Computed values

Q: What does DFT-r2SCAN give for Nb3ReOs2 in P-3m1 (no spin)?
A: The formation energy is -0.25 eV per atom.

Task: estimate the DFT-HSE06 result for CaPa2N4 in Pnma.
Answer: calculated least direct gap 2.78 eV and calculated band gap with spin-orbit coupling 2.78 eV

Task: estimate the at 0 K, r2SCAN result for K₂PbP₄O₁₂ in I4̄.
Answer: largest clamped Pockels coefficient r 4.34 pm/V, largest clamped n³r over the permittivity along the field 1.64 pm/V and clamped n³r in the best direction 18.2 pm/V

Q: What does DFT-r2SCAN give for NaHg2 in P6/mmm?
A: The phonon-limited resistivity at 300 K along the best direction in r2SCAN is 19.54 μΩ cm, the ratio of the highest to the lowest resistivity by direction in r2SCAN is 1.26, the phonon-limited resistivity at 77 K by Ziman's formula in r2SCAN is 5.58 μΩ cm, the rise of the phonon-limited resistivity with temperature at 300 K in r2SCAN is 0.34 % per K, the Drude lifetime of the electrons at 300 K in r2SCAN is 5.1 fs and the plasma energy in r2SCAN is 6.48 eV.

Task: estimate the DFT-r2SCAN result for AlB2-type titanium diboride in P6/mmm.
Answer: resistivity at 300 K 6.7 μΩ cm
When it is measured, the resistivity is 6.4 μΩ cm (single crystal, 298 K).

Q: What does DFT-r2SCAN give for monoclinic Cu₂SiS₃ in Cc?
A: The hole mass in the heaviest direction is 2.82 mₑ, the holes' distance to the next band at their edge is 0.13 eV, the electrons' least distance to the next band, among the states near their edge is 0.54 eV and the holes' least distance to the next band, among the states near their edge is 0.06 eV.

Task: estimate the DFT-HSE06 result for Nb₂Ni₃S₈ in Pbam.
Answer: calculated band gap 0.84 eV

Task: estimate the DFT-r2SCAN result for ZrCu2P2 in P-3m1.
Answer: highest vibration at Γ, without the longitudinal shift 352 cm⁻¹, lowest optical vibration 108 cm⁻¹ and root-mean-square frequency of the vibrations 221 cm⁻¹

Task: estimate the a learned potential, harmonic, on a structure that the potential relaxed and DFT didn't result for NaAlF4 in P21/m.
Answer: lowest optical phonon at Γ (negative if imaginary) by a learned potential 49 cm⁻¹, highest phonon at Γ without the LO shift by a learned potential 722 cm⁻¹, lowest phonon among the waves that double the cell (negative if imaginary) by a learned potential 38 cm⁻¹, top of the phonon spectrum by a learned potential 812 cm⁻¹, mean phonon frequency by a learned potential 332 cm⁻¹ and ratio of the lowest phonon gap's upper edge to its lower (1 if there is no gap) by a learned potential 1

Q: What does isotropic Eliashberg theory in r2SCAN give for Li₂PdSi₂ in I4₁/amd?
A: The superconducting temperature by isotropic Eliashberg theory is 0.9 K.

Task: estimate the r2SCAN, averaged at 300 K result for NiCr₂Se₄ in C2/m.
Answer: mean hole mass 0.82 mₑ

Q: What does DFT-r2SCAN give for Sr6Pd3P5 in Cm?
A: The formation energy is -1.10 eV per atom.

Task: estimate the r2SCAN, of the electrons alone result for ordered CsSn₀.₅Ge₀.₅Cl₃ in R3m.
Answer: birefringence 0.062 and refractive index 2.047

Q: What does DFT-r2SCAN give for stillwellite-type strontium borophosphate?
A: The formation energy is -2.91 eV per atom.

Task: estimate the r2SCAN+rVV10 result for Zr2BTe in P63/mmc.
Answer: net magnetic moment 0.00 μB per atom

Task: estimate the r2SCAN+rVV10 result for lead orthoarsenate in R3̄m.
Answer: density 8.07 g/cm³, energy above competing phases 14 meV/atom and cohesive energy 4.42 eV/atom
In the lab, Pb3(AsO4)2 (phase not stated) shows a density of 7.8 g/cm³.

Q: What does r2SCAN, for the best-conducting or the mean polarisation give for Zr2BCl2 in P-3m1?
A: The photon energy at which transitions between bands give an ε2 of 1 for the best-conducting or the mean polarisation is 1.12 eV and the energy of the lowest plasmon for the best-conducting or the mean polarisation is 6.22 eV.

Task: estimate the DFT-PBE result for Tc₂PdAl₂ in I4/mmm.
Answer: formation energy -0.58 eV per atom

Task: estimate the r2SCAN+rVV10 result for NiSe₆I₂ in P1̄.
Answer: calculated band gap 0.47 eV

Task: estimate the r2SCAN, for the best-conducting or the mean polarisation result for MgPtSn in P6₃mc.
Answer: energy of the lowest plasmon for the best-conducting or the mean polarisation 14.54 eV

Task: estimate the at 0 K, r2SCAN+rVV10 result for arsenious sulfide in P2₁.
Answer: largest clamped Pockels coefficient r 5.76 pm/V, largest clamped n³r 94.4 pm/V and clamped n³r over the permittivity along the field in the best direction 10.25 pm/V

Q: What does r2SCAN+rVV10 give for RbMn₂AuAs₂ in I4/mmm?
A: The largest atomic moment is 4.04 μB, the magnetisation is 0.00 T and the lead of parallel spins over the best other order is -393 meV per magnetic atom.

Q: What does DFT-r2SCAN give for BaZn(CO₃)₂ in R3̄c?
A: The energy above competing phases is 23 meV/atom.

Q: What does DFT-r2SCAN give for Ca₂AgSi₃ in Fmmm?
A: The density is 3.51 g/cm³, the energy above competing phases is -78 meV/atom, the cohesive energy is 4.02 eV/atom and the states at Fermi level is 0.13 per eV per atom.

Q: What does DFT-r2SCAN give for AlB2-type ThAl₂?
A: The phonon-limited resistivity at 300 K along the best direction in r2SCAN is 16.71 μΩ cm, the ratio of the highest to the lowest resistivity by direction in r2SCAN is 1.49, the phonon-limited resistivity at 77 K by Ziman's formula in r2SCAN is 2.77 μΩ cm, the rise of the phonon-limited resistivity with temperature at 300 K is 0.38 % per K, the Drude lifetime of the electrons at 300 K in r2SCAN is 57.6 fs and the plasma energy in r2SCAN is 2.13 eV.

Q: What does DFT-r2SCAN give for ThHfO₄ in P2/c?
A: The density is 9.68 g/cm³ and the cohesive energy is 7.90 eV/atom.

Task: estimate the DFT-r2SCAN result for ytterbium nickel borocarbide in I4/mmm.
Answer: resistivity at 300 K of a square wire 8 nm wide in r2SCAN 36.3 μΩ cm

Q: What does r2SCAN+rVV10 give for CoCu₂AgAu₇O₂ in P3m1?
A: The highest plasma frequency of any direction is 7.79 eV and the difference between the highest and the lowest plasma frequency is 6.66 eV.

Q: What does DFT-r2SCAN give for CoBe₄ in P3̄m1 (remark: the magnetic order is undecided)?
A: The largest atomic moment is 1.75 μB, the magnetisation is 0.46 T, the size of the spin polarisation at Fermi level is 46 % and the lead of parallel spins over the best other order is 1 meV per magnetic atom.

Q: What does DFT-r2SCAN give for perovskite strontium molybdenum trioxide in Pm3̄m?
A: The net magnetic moment is 0.00 μB per atom.

Q: What does r2SCAN+rVV10 give for KGeBrF₂ in Pnma?
A: The density is 3.14 g/cm³, the energy above competing phases is 87 meV/atom and the cohesive energy is 3.78 eV/atom.

Task: estimate the r2SCAN+rVV10 result for vacancy-ordered double perovskite Cs2SnCl6 in Fm-3m.
Answer: volume 30.2 Å³ per atom
In the lab, it shows a volume of 30.78 Å³/atom (diffraction).